First-principles data

rSCAN predicts that Li6YLuAs4 in C2/m (remark: doubtful: it includes the strain energy of another functional's geometry) has a formation enthalpy of -1.13 eV per atom.

rVV10 predicts that Hf$_{2}$NbS$_{3}$Te$_{3}$ in P3m1 has a K$_{0}$ of 34 GPa.

DFT-r2SCAN predicts that InGa$_{2}$PBi$_{2}$ in I$\bar{4}$m2 has a formation enthalpy of -0.06 eV per atom.

DFT-HSE06 gives Ba$_{2}$La$_{2}$O$_{2}$Se$_{2}$S in C2/m a K$_{0}$ of 45 GPa.

DFT-PBEsol gives CsO in Cmce (+0.75% uniaxial strain along [010]) a lowest optical phonon frequency at Γ (imaginary shown as negative) of 35.56 cm^-1, a mean electronic dielectric constant ε$_{∞}$ of 3.386 and a direction-averaged n(0) of 1.840.

When unstrained HfN (Fm-3m) is measured, the band gap is 0 eV (a metal, no gap). DFT-HSE06 predicts that HfN in P6$_{3}$/mmc (on the lattice of NbN) has a calculated energy band gap of 0.00 eV.

RPA@r2SCAN gives CdAgPO$_{4}$ in I$\bar{4}$ a formation enthalpy of -1.66 eV per atom.

DFT-HSE06 gives HgAl$_{4}$As$_{4}$Se in R3m (on the lattice of HgGa4As4Se) a calculated E$_{g}$ (direct) of 1.890 eV.

MACE-MPA-0 (machine-learned potential) gives tetragonal BaPbO$_{3}$ in I4/mcm (remark: without LO-TO splitting) an ω$_{max}$(Γ) of 600 cm^-1.

rSCAN gives Au$_{4}$InPd$_{7}$ in P$\bar{4}$3m a cell volume per atom of 19.4 Å3/atom.

PET-MAD-S 1.6 (machine-learned potential) gives MoNAs in C2/m a formation enthalpy of -0.09 eV per atom.

HSE12s gives Co2HfGe2 in I4/mmm a calculated energy band gap of 0.00 eV.

DFT-PBEsol predicts that Be3Zn2S5 in R3m (remark: without LO-TO splitting) has an ω$_{max}$(Γ) of 631 cm^-1.

When BiSeBr (Pnma) is measured, the highest zone-centre phonon is 180 cm⁻¹ (film, Raman). rVV10 gives BiSeBr in P63mc (+0.75% biaxial strain in the (0001) plane) (remark: without LO-TO splitting) an ω$_{max}$(Γ) of 177 cm^-1.

DFT-r2SCAN predicts that La4Se3S3 in Pmc21 has an electron effective mass of 0.48 m_0.

WC gives Al$_{3}$BN$_{3}$P in P3m1 a calculated energy band gap of 1.52 eV.

DFT-HSE06 gives ordered Cs$_{1.5}$Rb$_{0.5}$S in P$\bar{4}$m2 (at 0.5 GPa) a calculated E$_{g}$ (direct) of 2.878 eV.

optB86b-vdW predicts that layered LiCrO2 in R-3m has a total magnetic moment per atom of 0.75 Bohr magnetons per atom.

DFT-PBEsol predicts that CuInAl3GaO8 in R3m (-1% biaxial strain in the (0001) plane) (remark: doubtful: the gap is so narrow that the bands may be crossed or inverted) has a calculated E$_{g}$ (direct) of 0.052 eV.

DFT-HSE06 predicts that YTaSb in P4/nmm has a lowest optical phonon frequency at Γ (imaginary shown as negative) of 94.35 cm^-1.

DFT-PBEsol predicts that Ca$_{3}$CdF$_{8}$ in Pm$\bar{3}$m has a highest phonon frequency at q = 0 for the cell used in the calculation of 394.1 cm^-1 and a ΔE$_{mix}$ vs. Fm$\bar{3}$m CaF$_{2}$ and Fm$\bar{3}$m CdF$_{2}$ of 1.918 meV per atom.

DFT-PBEsol predicts that InAl$_{2}$N$_{3}$ in P3m1 (+2.25% biaxial strain in the (10-10) plane, other dimensions held) has a strain energy of 15.20 meV per atom and a half-trace of the in-plane stress tensor (compression negative) of 8.574 GPa.

LC-ωPBE predicts that Ag2Pb2S3 in C2/m has a calculated E$_{g}$ (direct) of 6.019 eV, a shear modulus (VRH average) of 18.06 GPa, a modulus of elasticity (Hill average) of 46.47 GPa, a ν$_{H}$ of 0.287, a polycrystalline P-wave velocity of 2.943 km/s and a shear sound speed (polycrystalline) of 1.610 km/s.

SevenNet-l3i5 (machine-learned potential) predicts that B2 VRu (+1.5% biaxial strain in the (110) plane) has a strain energy of 3.941 meV per atom and a half-trace of the in-plane stress tensor (compression negative) of 3.030 GPa.

DFT-PBEsol gives ordered Al$_{2}$Sb$_{0.5}$P$_{0.5}$Bi in I$\bar{4}$ a calculated energy band gap of 0.59 eV.

DFT-r2SCAN gives CuPbAsO$_{4}$ in P$\bar{1}$ (-1.5% biaxial strain in the (001) plane) a calculated energy band gap of 2.27 eV.

DFT-HSE06 predicts that ordered AlAs$_{0.6}$Sb$_{0.4}$ in R3m has a calculated energy band gap of 1.34 eV.

r2SCAN-L predicts that Ta$_{3}$AuZn$_{2}$ in P4/mmm has a cell volume per atom of 16.4 Å3/atom.

Experiment gives unstrained Nb3Sn (A15, Pm-3n) a band gap of 0 eV (a metal, no gap). DFT-HSE06 predicts that A15 Nb$_{3}$Sn (+0.8% uniaxial strain along [001]) has a calculated energy band gap of 0.00 eV.

r2SCAN+D3(BJ) gives Li2LaAlO4 in I-42m a lowest optical phonon frequency at Γ (imaginary shown as negative) of 188.3 cm^-1, a mean electronic dielectric constant ε$_{∞}$ of 3.551, a direction-averaged n(0) of 1.884 and a refractive index difference n$_{e}$ − n$_{o}$ of 0.039.

DFT-r2SCAN gives CoPt3Al4 in R3 (at 3 GPa) a lattice parameter a of 6.785 angstrom, a length of lattice vector c of 8.256 angstrom, a ρ$_{calc}$ of 11.38 g/cc, a mean distance to the closest neighbouring atom of 2.479 angstrom, a minimum distance from Pt to its nearest neighbors of 2.493 angstrom and a first-shell Pt bond distance (max.) of 2.978 angstrom.

evGW@r2SCAN gives SrMg3SnN4 in Cm (+2.25% biaxial strain in the (001) plane) a calculated E$_{g}$ (direct) of 2.460 eV.